Computed values

At the vdW-DF2 level, Nb5Si3 (P63/mcm) shows a D(E) averaged from about 0.4 eV below to about 0.4 eV above EF of 0.714 states/eV per atom.

According to DFT (PBEsol), a (001) slab of cobalt metal (Co) (Fm-3m) (t_film = 12.1 Å) has a D(E) averaged from about 0.2 eV below to about 0.2 eV above EF of 1.134 states/eV per atom, a spin polarisation near the Fermi level of -75.03 % and a highest spin magnetic moment among all atomic sites of 1.881 μ_B.

According to MACE-MPA-0 (machine-learned potential), Sc₂Pt₃Si₂ (Pbam) has a heat of formation of -1.13 eV per atom.

At the DFT (PBEsol) level, a full-Heusler Co₂ZrGa(110) slab (t_film = 8.5 Å) shows a total magnetic moment per atom of 0.00 μ_B/atom.

According to DFT (PBEsol), matlockite-type samarium oxide chloride has a highest spin magnetic moment among all atomic sites of 4.971 μ_B.

At the PET-OMAD-S (machine-learned potential) level, a Hf₄CN₂(100) slab (I-4m2) (t_film = 6.8 Å) shows an E_surf of 1.64 J/m^2.

According to DFT (LDA), a sheet of β-InSe (P63/mmc) (3 layers) has an IP of 5.65 eV.

According to DFT (PBEsol), chromium sesquioxide (Cr₂O₃) (R-3c) has an a-axis lattice constant of 4.848 Å and a lattice constant c of 13.74 Å. In the lab, it shows a = 4.959, c = 13.593 Å (powder XRD).